| Crystal | Space group | Case | Method | Result | experimental value |
|---|---|---|---|---|---|
| W3NbSe2Te6 | Pm | - | PBE+D3(BJ) | a-axis lattice constant 6.278 Å; cell parameter along the b axis 3.441 Å; lattice constant c 13.25 Å; density ρ 9.133 g/cc; mean nearest-neighbor separation 2.683 Å; conventional-cell β 95.16 ° | - |
| V6CoNi | Pm-3 | - | PBEsol | a-axis lattice constant 4.596 Å; density ρ 7.238 g/cc; mean nearest-neighbor separation 2.358 Å; mean bond length at the Co site for 12-fold coordination 2.567 Å | - |
| Ga2AlN3 | I-4m2 | Mg substitutional on Al, 1 out of 5 | PBEsol | a-axis lattice constant 3.175 Å; lattice constant c 13.36 Å; avg. dopant–NN distance (4 neighbors) 2.050 Å; ΔV_atom/V_atom 1.439 % | - |
| InGaAl2O6 | R3 | - | PBEsol | a-axis lattice constant 5.035 Å; lattice constant c 13.43 Å | - |
| ordered Hf0.4Ti0.6N | R-3m | Zr substitutional on Ti (site 1 of 2), dopant: Zr, 11.1% | PBEsol | a-axis lattice constant 3.089 Å; lattice constant c 37.53 Å; avg. dopant–NN distance (6 neighbors) 2.225 Å; ΔV_atom/V_atom 1.749 % | - |
| YInO3 | R3c | - | PBEsol | a-axis lattice constant 5.635 Å; lattice constant c 14.74 Å | - |
| AlBNP | Pmm2 | C substitutional on N, dopant: C, 25% | r2SCAN | a-axis lattice constant 2.847 Å; cell parameter along the b axis 3.262 Å; lattice constant c 4.873 Å; avg. dopant–NN distance (2 neighbors) 1.672 Å; ΔV_atom/V_atom 1.465 % | - |
| ordered Sn0.5Ge0.5S0.5Se0.5 | R3m | - | PBEsol | a-axis lattice constant 3.977 Å; lattice constant c 19.86 Å; density ρ 5.537 g/cc; mean nearest-neighbor separation 2.728 Å; closest atom–atom distance 2.704 Å | - |
| ordered GeS0.25Se0.5Te0.25 | Pm | Bi substitutional on Te, 1 out of 4 | r²SCAN+rVV10 | a-axis lattice constant 4.518 Å; cell parameter along the b axis 3.831 Å; lattice constant c 11.25 Å; avg. dopant–NN distance (3 neighbors) 2.797 Å; ΔV_atom/V_atom 0.265 % | - |
| Si8C5Ge3 | P-4 | Sb substitutional on Ge (site 1 of 2), 1 out of 6 | PBEsol | a-axis lattice constant 4.862 Å; lattice constant c 9.399 Å; avg. dopant–NN distance (4 neighbors) 2.459 Å; ΔV_atom/V_atom 1.261 % | - |
| ordered Ge0.5Si2.5N4 | I-4 | B substitutional on Si (site 2 of 2), 1 out of 20 | PBE | a-axis lattice constant 6.516 Å; lattice constant c 6.555 Å; avg. dopant–NN distance (4 neighbors) 1.645 Å; ΔV_atom/V_atom -1.191 % | - |
| ordered GaP0.8As0.2 | R3m | - | PBE | a-axis lattice constant 3.927 Å; lattice constant c 48.09 Å; density ρ 4.246 g/cc; mean nearest-neighbor separation 2.391 Å; closest atom–atom distance 2.381 Å | - |
| AgCrS2 | R3m | - | PBEsol | a-axis lattice constant 3.475 Å; lattice constant c 19.99 Å; density ρ 5.338 g/cc; mean nearest-neighbor separation 2.374 Å; closest atom–atom distance 2.354 Å | a = 3.488, c = 20.414 Å (4 K, diffraction) |
| TiSnTe4 | P3m1 | Al substitutional on Sn, 1 out of 4 | PBE+D3(BJ) | a-axis lattice constant 3.883 Å; lattice constant c 12.85 Å; avg. dopant–NN distance (6 neighbors) 2.766 Å; ΔV_atom/V_atom -1.733 % | - |
| BaTe2 | I4/mcm | Cs substitutional on Ba, dopant: Cs, 12.5% | r2SCAN | a-axis lattice constant 7.213 Å; lattice constant c 9.302 Å; avg. dopant–NN distance (8 neighbors) 3.772 Å; ΔV_atom/V_atom 2.048 % | - |
| ordered Si0.5Ge0.4Sn0.1 | Imm2 | Sb substitutional on Ge (next to 4 Ge), 1 out of 20 | r2SCAN | a-axis lattice constant 3.994 Å; cell parameter along the b axis 3.999 Å; lattice constant c 28.34 Å; avg. dopant–NN distance (4 neighbors) 2.632 Å; ΔV_atom/V_atom 0.790 % | - |